compound; space group; system; functional; remark; result; experiment
Fe3CoN4; #215; +1.5% (001) biaxial strain; PBEsol+DMFT; -; computed band gap 0.00 eV; -
MoPt3; #166; -; EAM (force field); -; "elastic modulus C44 37.82 GPa; Voigt-Reuss-Hill Poisson ratio ν_VRH 0.409; v_L (polycrystal) 3.967 km/s; transverse wave speed c_T in a polycrystalline solid 1.556 km/s; θ_D^el 212.0 K"; -
Zn5SeTe4; #119; -; WC; doubtful: it includes the strain energy of another functional's geometry; formation energy per atom -0.43 eV/atom; -
YHfNO2; #24; at p = 10 GPa; DFT-PBEsol; -; harmonic mean of the directional hole effective masses 0.994 mₑ; -
NbS; #187; +0.75% strain applied along the [1-100] axis; DFT-r2SCAN; -; "electronic DOS in a window of about ±0.2 eV centered on the Fermi energy 0.605 states/eV per atom; average v_F 5.724 10⁵ m/s; energy relative to the unstrained structure 0.697 meV per atom; longitudinal stress in uniaxial tension (+) or compression (−) 1.782 GPa"; -
CrRu6Sn; #123; -; BLYP+SOC; -; electronic DOS in a window of about ±0.2 eV centered on the Fermi energy 1.290 states/eV per atom; -
Rb2NaNF6; #225; -; DFT-PBEsol; without LO-TO splitting; highest Γ-point phonon frequency 478 cm^-1; -
β-ZrSi; Cmcm; +1.5% uniaxial strain along [100]; DFT-PBEsol; -; "electronic DOS in a window of about ±0.2 eV centered on the Fermi energy 0.269 states/eV per atom; average v_F 4.808 10⁵ m/s; energy relative to the unstrained structure 1.949 meV per atom; longitudinal stress in uniaxial tension (+) or compression (−) 2.514 GPa"; -
BeCd5S4Te2; #156; -; rSCAN; -; computed min. direct gap 0.184 eV; -
Mn4ZrFe5; #123; at p = 6 GPa; DFT-r2SCAN; -; atomic volume 12.3 Å^3/atom; -
BaCu2Se2; #62; +2.4% (001) biaxial strain; evGW0@r2SCAN; -; computed band gap 1.25 eV; unstrained BaCu2Se2 (Pnma): band gap = 1.63 eV (diffuse reflectance)
TiVO4; #26; +1.5% (001) biaxial strain; DFT-PBEsol; -; atomic volume 16.4 Å^3/atom; -
PdS2; #58; +3.6% (100) biaxial strain, out-of-plane dimension fixed; SevenNet-l3i5 (machine-learned potential); -; "energy relative to the unstrained structure 30.18 meV per atom; mean in-plane normal stress in the tension-positive convention 6.646 GPa"; -
Zr2W2N3; #12; -1.6% strain applied along the [100] axis; DFT-r2SCAN; -; "largest W–ligand distance in the first coordination shell 2.163 Å; average Poisson strain 0.466 %"; -
Hf3Ta4N7; C2/m; -; DFT-PBEsol; -; atomic volume 10.9 Å^3/atom; -
LiYCu4; #216; -; PET-MAD-S 1.6 (machine-learned potential); -; "v_L (polycrystal) 4.528 km/s; transverse wave speed c_T in a polycrystalline solid 2.246 km/s; θ_D^el 306.1 K"; -
Zr3Pt3Ge2Si; P-62m; -; DFT-PBEsol; -; bulk modulus B_0 191 GPa; -
PbHg4Se5; #119; -; DFT-HSE06; -; formation energy per atom -0.31 eV/atom; -
Fe2CoAl2Ga2; #69; -4.5% (001) biaxial strain; PET-OMAD-S (machine-learned potential); -; "energy relative to the unstrained structure 69.07 meV per atom; mean in-plane normal stress in the tension-positive convention -21.12 GPa"; -
C2N4O4Se3; C2/c; -; HSE06+D3(BJ); -; computed band gap 1.84 eV; -
C9H5N; #2; -; r2SCAN+D3(BJ); -; atomic volume 10.8 Å^3/atom; volume = 11.28 Å³/atom (120 K, diffraction)
C9H9NO2; P-1; +1.2% biaxial strain in the (001) plane; r2SCAN+D3(BJ)-ATM; doubtful; effective mass of electrons 1.57 mₑ; -
Mg4GaPb; #166; -; MACE-MPA-0 (machine-learned potential); -; total-energy difference E − E(ordered P4/mmm) -2.115 meV per atom; -
CsDyO2; #166; -; DFT-HSE06; -; computed band gap 0.00 eV; -
LiNCO; #160; -; GW (G₀W₀@r2SCAN); -; computed band gap 8.08 eV; -
FeBiTe; P21/c; -; TASK; -; effective mass of electrons 0.84 mₑ; -
Al2SbP; #122; at p = 0.5 GPa; DFT-PBEsol; -; median ħω of optical transitions 3.914 eV; -
Nb2W3Pt; #65; -; DFT-r2SCAN; -; "ρ_calc 15.72 g/cm^3; mean NN distance 2.750 Å; cell parameter a 4.411 Å; length of lattice vector b 13.22 Å; unit-cell edge length c 3.378 Å; d_avg (W site to first-shell neighbours) 2.919 Å"; -
C10H10Br4N2Zn; #14; -; r2SCAN+D3(BJ); -; effective mass of electrons 4.33 mₑ; -
Co3Sn2S2; R-3m; -; DFT-r2SCAN; -; net magnetic moment μ 0.14 μB/atom; saturation moment per atom = 0.1314 μB (single crystal, magnetisation)
1T-SnSe2; -; -; rVV10; -; atomic volume 27.0 Å^3/atom; volume = 25.73 Å³/atom (diffraction)
VZnGa; #194; at p = 3 GPa; DFT-PBEsol; -; net magnetic moment μ 0.33 μB/atom; -